HgWO4 (C2/c): calculated and measured properties

### Density
| source | value | notes |
|---|---|---|
| r2SCAN+rVV10 | 9.31 g/cm³ | calculated |
| GGA-PBE | 8.52 g/cm³ | calculated |
| r2SCAN+D4 | 9.19 g/cm³ | calculated |
| r²SCAN | 9.07 g/cm³ | calculated |
| r2SCANh | 9.13 g/cm³ | calculated |
| HSE | 8.86 g/cm³ | calculated |
| GGA-PBEsol | 9.16 g/cm³ | calculated |
| r2SCAN+U | 9.08 g/cm³ | calculated |
| measured | 9.212 g/cm³ | monoclinic |

### Volume
| source | value | notes |
|---|---|---|
| r2SCAN+D3(BJ) | 13.47 Å³/atom | calculated |
| CHGNet 0.3.0 (machine-learned potential) | 14.51 Å³/atom | calculated |
| r2SCANh | 13.58 Å³/atom | calculated |
| GGA-PBE | 14.56 Å³/atom | calculated |
| PET-OMAD-S (machine-learned potential) | 14.22 Å³/atom | calculated |
| GGA-PBEsol | 13.55 Å³/atom | calculated |
| r2SCAN+D4 | 13.51 Å³/atom | calculated |
| HSE | 14.01 Å³/atom | calculated |
| r²SCAN | 13.68 Å³/atom | calculated |
| r2SCAN+rVV10 | 13.33 Å³/atom | calculated |
| r2SCAN+U | 13.67 Å³/atom | calculated |
| measured | 13.47 Å³/atom | 295 K, diffraction |

### Highest zone-center phonon (calculated without LO-TO splitting)
| source | value | notes |
|---|---|---|
| r2SCAN+D4 | 939 cm⁻¹ | calculated |
| r2SCANh | 960 cm⁻¹ | calculated |
| r²SCAN | 939 cm⁻¹ | calculated |
| HSE | 977 cm⁻¹ | calculated |
| measured | 924 cm⁻¹ | powder, Raman scattering at ambient pressure |